r2SCAN+U run on VTiLiO4 (Imma) finished: volume = 10.5 Å³/atom
r²SCAN run on Co6Mn5Ge (Immm) finished: volume = 11.5 Å³/atom
r²SCAN run on orthorhombic holmium nickelate finished: volume = 10.4 Å³/atom [lab value: volume 10.60 Å³/atom (diffraction)]
r²SCAN run on Ga2GeO5 (Pnnm) finished: volume = 12.3 Å³/atom
r²SCAN run on AlNaPH (P3m1) finished: volume = 17.5 Å³/atom
r2SCAN+rVV10 run on PtRb2Te2 (Immm) finished: volume = 34.3 Å³/atom
r²SCAN run on NiFe5B2 (I4/mcm) finished: volume = 9.9 Å³/atom
r²SCAN run on merwinite (tricalcium magnesium disilicate) finished: volume = 11.7 Å³/atom [lab value: volume 11.68 Å³/atom (diffraction)]
r2SCANh run on Mg3K2H8 (Cmmm) finished: volume = 12.2 Å³/atom
r²SCAN run on Ga3Fe2Mn4 (I4/mmm) finished: volume = 13.6 Å³/atom
r²SCAN run on AlZn2CuSe4 (Cm) finished: volume = 22.2 Å³/atom
r²SCAN run on Sc5Co (Cmcm) finished: volume = 22.2 Å³/atom
r²SCAN run on Ga2Se5 (C2) finished: volume = 26.9 Å³/atom
r²SCAN run on Pt2LaSi (Cmcm) finished: volume = 20.0 Å³/atom
r²SCAN run on IrFeEr (Imma) finished: volume = 16.9 Å³/atom
r²SCAN run on 24R-silicon carbide finished: volume = 10.3 Å³/atom [lab value: volume 10.37 Å³/atom (24-layer polytype, diffraction)]
r2SCANh run on SnMnSr2O6 (Fm-3m) finished: volume = 12.0 Å³/atom
r²SCAN run on TiHfPb2O6 (R3m), non-spin-polarized finished: volume = 13.3 Å³/atom
rev-vdW-DF2 run on Sn3Te4 (R-3m) finished: volume = 32.0 Å³/atom
r²SCAN run on fluorite-type nickel disilicide finished: volume = 13.0 Å³/atom [lab value: volume 13.17 Å³/atom (diffraction)]
r²SCAN run on Nb3Se4 (P63/m) finished: volume = 22.0 Å³/atom [lab value: volume 21.48 Å³/atom (diffraction)]
r²SCAN run on FeCrP (Pnma) finished: volume = 11.4 Å³/atom [lab value: volume 11.55 Å³/atom (diffraction)]
r²SCAN run on TlTi6Sb (Amm2) finished: volume = 18.1 Å³/atom
r2SCAN+U run on Mn2CoNi2Li5O10 (P1) finished: volume = 8.5 Å³/atom
r²SCAN run on antiperovskite PtFe3N finished: volume = 11.4 Å³/atom
r²SCAN run on berlinite (AlPO4) (P3121) finished: volume = 12.9 Å³/atom [lab value: volume 12.89 Å³/atom (diffraction)]
r²SCAN run on CoFeZr (Imma) finished: volume = 14.4 Å³/atom
r2SCAN+rVV10 run on Ca2Ba3Si2N6 (C2/c) finished: volume = 17.0 Å³/atom
r²SCAN run on AuRb3Ge4 (Pmmn) finished: volume = 33.2 Å³/atom [lab value: volume 32.68 Å³/atom (diffraction)]
r2SCAN+rVV10 run on Cs3PrSb2O6 (P-3m1) finished: volume = 22.7 Å³/atom
r²SCAN run on OsTi3 (Fm-3m) finished: volume = 15.7 Å³/atom
r2SCAN+U run on Mo2V2O11 (R-3m) finished: volume = 14.1 Å³/atom